DFT results

## BaF2 (space group P-62m)
DFT (r2SCAN) results
magnetic moment per atom: 0.0 μB per atom

## LiGaAl (space group I41/amd)
DFT (r2SCAN) results
volume per atom: 16 Å³ per atom

## Ba8Pd3 (space group R-3)
a learned potential, on a structure that the potential relaxed and DFT didn't results
V_MLIP (MLIP-relaxed geometry, not DFT-relaxed): 44.31 Å³ per atom
MLFF formation energy E_form of the MLFF-optimised structure without DFT re-optimisation: -0.311 eV per atom
MLP-predicted formation energy with respect to competing phases for a structure relaxed by the MLP only, without DFT: 44 meV atom⁻¹

## Ag3PSe4 (space group Pmn21)
r2SCAN, averaged at 300 K results
average hole effective mass: 1.14 m0

## ZrMoP (space group P-62m)
PBEsol, Reuss's bound at 300 K results
Reuss lower bound on the bulk modulus at T = 300 K from GGA-PBEsol: 207.6 GPa

## Mo2PoO8 (space group P-3m1)
r2SCAN+D4 results
formation energy: -1.8 eV per atom

## LiScRh2 (space group Fm-3m)
DFT (r2SCAN) results
formation energy: -0.6 eV per atom

## TiCrP2 (space group P-6m2)
a learned potential, which relaxed it where DFT didn't results
relaxed volume (MLIP only): 13.65 Å³ per atom
E_form (relaxed and evaluated with an ML potential): -0.748 eV per atom
energy above hull after MLIP-only relaxation: 127 meV atom⁻¹

## LiTlSnTe2 (space group P4/nmm)
DFT (PBE) results
magnetic moment per atom: 0.0 μB per atom

## Ta2CAs (space group P63/mmc)
DFT (PBEsol) results
formation energy: -0.7 eV per atom

## TiNbRu2 (space group P4/mmm)
DFT (PBEsol) results
density ρ: 9.65 g/cm^3
density of states at the Fermi level: 0.78 per eV per atom

## ScTiN (space group Imma)
DFT (r2SCAN) results
volume per atom: 14 Å³ per atom

## LiSrP (space group P63/mmc)
hybrid DFT (HSE06) results
calculated smallest direct band-gap energy Eg,dir: 2.17 eV

## RbHgF3 (space group I4/mcm)
DFT (r2SCAN) results
high-frequency dielectric constant: 2.78
lowest zone-center optical phonon frequency: 21 1/cm
highest Γ-point phonon frequency including LO–TO splitting: 446 1/cm

## TlMg2SbTe4 (space group R-3m)
hybrid DFT (HSE06) results
calculated band gap: 0.3 eV

## rock-salt AgCl (space group Fm-3m)
DFT (r2SCAN) results
remark: without LO-TO splitting
highest optical phonon frequency at Γ: 115 1/cm
measured: highest zone-centre phonon 119 cm⁻¹ (25 K, far-infrared reflection)

## LaPaN2Se (space group Amm2), temperature: 300
DFT (r2SCAN) results
largest principal value of the r2SCAN BTE lattice thermal conductivity tensor at 300 K: 14.81 W m⁻¹ K⁻¹
lattice thermal conductivity along the least conductive direction at 300 K (BTE, r2SCAN): 4.01 W m⁻¹ K⁻¹
κL anisotropy (max/min) at 300 K from the r²SCAN phonon BTE: 3.70
lattice contribution to the thermal conductivity at 300 K (directional average, single isotope per element, r2SCAN + BTE): 10.57 W m⁻¹ K⁻¹
mean relative phonon linewidth at 300 K (BTE, r2SCAN): 1.1 %
fraction of the phonon thermal conductivity carried by interband tunneling at 300 K (r2SCAN BTE): 1 %

## KZnP (space group P63/mmc)
DFT (r2SCAN) results
formation energy: -0.6 eV per atom

## LiCuAl6 (space group Fm-3m)
DFT (r2SCAN) results
magnetic moment per atom: 0.0 μB per atom

## NaCl-type SnSe
r2SCAN+rVV10 results
shear modulus: 33 GPa
Young's modulus: 83 GPa
measured: SnSe (α, Pnma): shear modulus 16 GPa, Young's modulus 39 GPa

## NiSi2P3 (space group P1), non-spin-polarized
DFT (r2SCAN) results
calculated band gap: 0.0 eV

## CsKLiGaF6 (space group P4/nmm)
r2SCAN, of the electrons alone, at long wavelengths results
index of refraction (n): 1.477
birefringence: 0.004

## Th4Pt2Cd3 (space group Cmmm)
DFT (PBEsol) results
magnetic moment per atom: 0.0 μB per atom

## ThSe (space group Fm-3m)
DFT (PBEsol) results
density ρ: 10.20 g/cm^3
density of states at the Fermi level: 0.74 per eV per atom
measured: density 10.16 g/cm³ (NaCl type, X-ray density, X-ray diffraction)